TlSbF6 (R-3m), +3% shear strain between [1-100] and [11-20] / r2SCAN (remark: without LO-TO splitting) / top zone-centre optical mode: 631 cm-1
YTaSb (P4/nmm) / HSE06 (remark: without LO-TO splitting) / top zone-centre optical mode: 203 cm-1
ScPtPdIn (F-43m), -3.6% biaxial strain in (111), no Poisson relaxation / r2SCAN (remark: without LO-TO splitting) / top zone-centre optical mode: 256 cm-1
Sr3Se2Te (P-3m1) / PET-OMAD-S (machine-learned potential) (remark: without LO-TO splitting) / top zone-centre optical mode: 175 cm-1
Mg3ZrIr4 (Im-3m) / PET-OMat-S (machine-learned potential) (remark: without LO-TO splitting) / top zone-centre optical mode: 327 cm-1
YCuGa5 (P4/mmm) / SevenNet-l3i5 (machine-learned potential) (remark: without LO-TO splitting) / top zone-centre optical mode: 190 cm-1
Ti4Bi2Sb5As (Amm2), +2.4% biaxial strain in (010), no Poisson relaxation / PET-OMat-S (machine-learned potential) (remark: without LO-TO splitting) / top zone-centre optical mode: 227 cm-1
MgAg2SiSe4 (I-4) / HISS (remark: without LO-TO splitting) / top zone-centre optical mode: 423 cm-1
MgSiO3 (Ibam), shear strain of +1.12% between the [001] and [010] directions / HSE06 (remark: without LO-TO splitting) / top zone-centre optical mode: 1126 cm-1 [experimental value: unstrained MgSiO3 (R-3): highest zone-centre phonon 802 cm⁻¹ (powder, 293 K, Raman spectroscopy)]
Ti5S2Se6Te2 (P3m1), +2% biaxial strain in (0001), no Poisson relaxation / r²SCAN+rVV10 (remark: without LO-TO splitting) / top zone-centre optical mode: 346 cm-1
GaAl3P2Sb2 (R3m) / GAM (remark: without LO-TO splitting) / top zone-centre optical mode: 420 cm-1
MoSTe (F-43m) / PET-OMAD-S (machine-learned potential) (remark: without LO-TO splitting) / top zone-centre optical mode: 425 cm-1
WMo3Ru4 (P-6m2) / PBEsol (remark: without LO-TO splitting) / top zone-centre optical mode: 230 cm-1
LiCa2AgF6 (R3) / PBEsol (remark: without LO-TO splitting) / top zone-centre optical mode: 412 cm-1
SrBi2ZrO6 (R3), at 8 GPa / r2SCAN (remark: without LO-TO splitting) / top zone-centre optical mode: 650 cm-1
Pt3Cd (Pm-3m), (001) in-plane biaxial strain of +1.6% / HSE06 (remark: without LO-TO splitting) / top zone-centre optical mode: 191 cm-1
Hf2Nb2CN3 (P-3m1) / PBEsol (remark: without LO-TO splitting) / top zone-centre optical mode: 715 cm-1
Ru6ZnSi (P4/mmm), in the Fe6ZnSi lattice / PET-OMat-S (machine-learned potential) (remark: doubtful: it relaxed to a cell whose proportions differ from the given one's by over 8%; without LO-TO splitting) / top zone-centre optical mode: 414 cm-1
ZnIn3AsTe4 (P1) / PET-OMAD-S (machine-learned potential) (remark: without LO-TO splitting) / top zone-centre optical mode: 220 cm-1
Na2HfTeO6 (R-3) / HSE06 (remark: without LO-TO splitting) / top zone-centre optical mode: 885 cm-1
BeCd4S4Se (R3m) / MACE-MPA-0 (machine-learned potential) (remark: without LO-TO splitting) / top zone-centre optical mode: 561 cm-1
VSSe (P3m1) / rVV10 (remark: without LO-TO splitting) / top zone-centre optical mode: 387 cm-1
Tl2PdCl3Br (Amm2) / r2SCAN (remark: without LO-TO splitting) / top zone-centre optical mode: 313 cm-1
Sr2Sn (Fm-3m) / PBEsol (remark: without LO-TO splitting) / top zone-centre optical mode: 112 cm-1